First-principles data

PBEsol gives FePt5 [C2/m] (remark: doubtful: the run may have ended in a false, metastable or unconverged electronic or spin state) a density of states within about 0.2 eV of the Fermi energy of 2.023 states/eV per atom.

HSE06 predicts that SiGe [P6̄m2] (-0.75% biaxial strain in the (10-10) plane) has a lowest zone-center optical phonon frequency (negative if imaginary) of 68.05 cm^-1.

PET-MAD-S 1.6 (machine-learned potential) gives RuPd3Ge4 [Pm] (+1% biaxial strain in the (001) plane) an energy relative to the unstrained structure of 1.741 meV atom⁻¹ and an average of the two in-plane principal stresses (tension taken as positive) of 1.734 GPa.

When LaPtGe2 (Cmcm) is measured, a = 4.377, b = 17.186, c = 4.394 Å (X-ray diffraction, on the paper's own axes). PBEsol predicts that LaPtGe₂ [Cmcm] has a D_calc of 9.639 g/cm^3, a mean nearest-neighbour distance of 2.668 Å, an a-axis lattice constant of 4.365 Å, a b-axis length of 17.17 Å, a length of lattice vector c of 4.407 Å and a first-shell ⟨d⟩ at the Ge site of 2.507 Å.